Computed values

1. GaAl5N6 (Amm2), neutral missing Al atom (v_Al) (site 3 of 5), 48 atoms per supercell: PBEsol (remark: doubtful: the moment doesn't fit the electron count, so bands are partly filled on this k-mesh) calculated widest DOS gap near the Fermi level EF 2.710 eV, calculated highest occupied to lowest unoccupied eigenvalue gap 0.000 eV
2. 3R-copper indium oxide, Nb dopant on an In site (Nb_In), 1 out of 7: HSE06 (remark: doubtful: the moment doesn't fit the electron count, so bands are partly filled on this k-mesh) calculated widest DOS gap near the Fermi level EF 1.062 eV, calculated highest occupied to lowest unoccupied eigenvalue gap 0.000 eV, M_tot per cell 1.5 μB, largest local magnetic moment (spin contribution) 0.871 μB
3. Na2YAgI6 (R3): HISS calculated widest DOS gap near the Fermi level EF 4.583 eV, calculated highest occupied to lowest unoccupied eigenvalue gap 4.583 eV
4. Na2H4BO4Cl (P4/nmm), F substituting for Cl, 1 in 4: HSE06 calculated widest DOS gap near the Fermi level EF 6.641 eV, calculated highest occupied to lowest unoccupied eigenvalue gap 6.641 eV
5. Pt3SnSeS7 (Cm): LDA calculated widest DOS gap near the Fermi level EF 0.580 eV, calculated highest occupied to lowest unoccupied eigenvalue gap 0.580 eV
6. HfSn3S4Se4 (P3m1), neutral Hf-on-Sn antisite (site 1 of 3), 36-atom cell: vdW-DF2 calculated widest DOS gap near the Fermi level EF 0.375 eV, calculated highest occupied to lowest unoccupied eigenvalue gap 0.375 eV
7. LaAgMo2O8 (I-4), Cu substituting for Ag, 1 in 4: LDA calculated widest DOS gap near the Fermi level EF 1.156 eV, calculated highest occupied to lowest unoccupied eigenvalue gap 1.156 eV
8. Cs4TeHI (I4mm), neutral Cs vacancy (next to 2 H), 35-atom cell: HSE06 (remark: doubtful: the k-mesh, or the interpolation on it, may be too coarse) calculated widest DOS gap near the Fermi level EF 2.667 eV
9. MgPbSe2 (R3m), Bi dopant on a Mg site (Bi_Mg), 1 out of 7: HSE06 calculated widest DOS gap near the Fermi level EF 0.781 eV, calculated highest occupied to lowest unoccupied eigenvalue gap 0.000 eV
10. eldfellite (NaFeS2O8), Ru dopant on a Fe site (Ru_Fe), 1 out of 4: HSE06 (remark: not the ground state; doubtful) calculated widest DOS gap near the Fermi level EF 1.480 eV, calculated highest occupied to lowest unoccupied eigenvalue gap 1.480 eV, M_tot per cell 4 μB, largest local magnetic moment (spin contribution) 4.290 μB
11. SrCaMo2O8 (I-4m2), Ta substituting for Mo (site 1 of 2), 1 in 8: RS-DDH calculated widest DOS gap near the Fermi level EF 4.525 eV, calculated highest occupied to lowest unoccupied eigenvalue gap 2.013 eV, M_tot per cell 1 μB, largest local magnetic moment (spin contribution) 0.263 μB
12. MgHg2Zn2Se5 (I-4m2), Be dopant on a Mg site (Be_Mg), 1 out of 5: DD-PBE0 calculated widest DOS gap near the Fermi level EF 1.282 eV, calculated highest occupied to lowest unoccupied eigenvalue gap 1.282 eV
13. SiSSe (C2/m), As dopant on a S site (As_S), doped with 10% arsenic: GW (G₀W₀@r2SCAN) calculated widest DOS gap near the Fermi level EF 2.258 eV, calculated highest occupied to lowest unoccupied eigenvalue gap 2.258 eV
14. Cu2CdSiS4 (Pmn21): HSE03 calculated widest DOS gap near the Fermi level EF 2.128 eV, calculated highest occupied to lowest unoccupied eigenvalue gap 2.128 eV; vs experimental value: optical gap 2.52 eV (at an unstated temperature, by diffuse reflectance spectroscopy)
15. Rb2PdO2 (Immm), N dopant on an O site (N_O), 1 out of 14: PBEsol (remark: doubtful) calculated widest DOS gap near the Fermi level EF 0.621 eV
16. double perovskite Sr2AlTaO6 (Fm-3m), Mn substituting for Al, 1 in 4: r²SCAN calculated widest DOS gap near the Fermi level EF 1.676 eV, calculated highest occupied to lowest unoccupied eigenvalue gap 0.000 eV
17. Mg3V2O8 (magnesium orthovanadate) (Cmce), Ag dopant on a Mg site (Ag_Mg) (site 2 of 2), 1 out of 6: Hartree-Fock (remark: doubtful) calculated widest DOS gap near the Fermi level EF 12.59 eV; vs experimental value: undoped Mg3V2O8 (Cmce): optical gap 3.85 eV (fundamental absorption boundary, optical absorption)
18. stannite Cu2HgGeS4 (I-42m), Cd substituting for Ge, 1 in 4: r²SCAN calculated widest DOS gap near the Fermi level EF 0.367 eV, calculated highest occupied to lowest unoccupied eigenvalue gap 0.000 eV; vs experimental value: undoped Cu2HgGeS4 (high-temperature orthorhombic, Pmn21): band gap 1.6 eV
19. ilmenite-type zinc metatitanate, In dopant on a Zn site (In_Zn), 1 out of 8: rev-vdW-DF2 calculated widest DOS gap near the Fermi level EF 2.968 eV, calculated highest occupied to lowest unoccupied eigenvalue gap 0.000 eV; vs experimental value: undoped ZnTiO3 (R-3): band gap 3.1 eV
20. Bi4V2O11 (P-1), Zr dopant on a Bi site (Zr_Bi) (site 2 of 2), 1 out of 8: HSE06 calculated widest DOS gap near the Fermi level EF 2.287 eV, calculated highest occupied to lowest unoccupied eigenvalue gap 2.287 eV, M_tot per cell 1 μB, largest local magnetic moment (spin contribution) 0.748 μB
21. Sc2VAlO6 (R3): PBEsol+U (remark: doubtful) calculated widest DOS gap near the Fermi level EF 1.769 eV
22. Na5WNO4 (Cmc21), C dopant on a N site (C_N), 1 out of 4: HSE06 calculated widest DOS gap near the Fermi level EF 1.963 eV, calculated highest occupied to lowest unoccupied eigenvalue gap 1.257 eV, M_tot per cell 1 μB, largest local magnetic moment (spin contribution) 0.401 μB
23. YAgS2 (P2/m), Cu dopant on an Ag site (Cu_Ag), 1 out of 8: PBEsol calculated widest DOS gap near the Fermi level EF 1.613 eV, calculated highest occupied to lowest unoccupied eigenvalue gap 1.613 eV
24. La2YLuO6 (P21/c): DD-r2SCANH calculated widest DOS gap near the Fermi level EF 7.368 eV, calculated highest occupied to lowest unoccupied eigenvalue gap 7.368 eV
25. Ti3SiO8 (Cm), neutral missing Ti atom (v_Ti) (4-fold site), 36 atoms per supercell: HSE06 calculated widest DOS gap near the Fermi level EF 2.280 eV, calculated highest occupied to lowest unoccupied eigenvalue gap 1.682 eV, M_tot per cell 4 μB, largest local magnetic moment (spin contribution) 1.348 μB
26. Y2ZrO5 (C2/c), N dopant on an O site (N_O) (site 3 of 3), 1 out of 20: TPSS (remark: doubtful) calculated widest DOS gap near the Fermi level EF 2.549 eV
27. Ge4SSe3 (P21): optB86b-vdW calculated widest DOS gap near the Fermi level EF 0.937 eV, calculated highest occupied to lowest unoccupied eigenvalue gap 0.937 eV; vs experimental value: GeS0.25Se0.75 (alloy, Pnma): band gap 1.27 eV (nanostructure, diffuse reflectance)
28. Cu2Ga2SeTe3 (C2), Hg dopant on a Ga site (Hg_Ga), 1 out of 8: PBEsol+D3(BJ) calculated widest DOS gap near the Fermi level EF 0.283 eV, calculated highest occupied to lowest unoccupied eigenvalue gap 0.000 eV
29. gamma-InSe (R3m): MS1 calculated widest DOS gap near the Fermi level EF 0.792 eV, calculated highest occupied to lowest unoccupied eigenvalue gap 0.792 eV; vs experimental value: band gap 1.32 eV (rhombohedral, indirect)
30. RbC2N2I3 (Pmmn), Se dopant on an I site (Se_I) (1-fold site), 1 out of 12: r²SCAN calculated widest DOS gap near the Fermi level EF 2.493 eV, calculated highest occupied to lowest unoccupied eigenvalue gap 0.742 eV
31. SrH4N2 (Fddd): HSE06 calculated widest DOS gap near the Fermi level EF 3.776 eV, calculated highest occupied to lowest unoccupied eigenvalue gap 3.776 eV
32. BaHfV2O8 (P-3m1), Nb dopant on a vanadium site (Nb_V), 1 out of 6: HSE06 calculated widest DOS gap near the Fermi level EF 4.791 eV, calculated highest occupied to lowest unoccupied eigenvalue gap 4.791 eV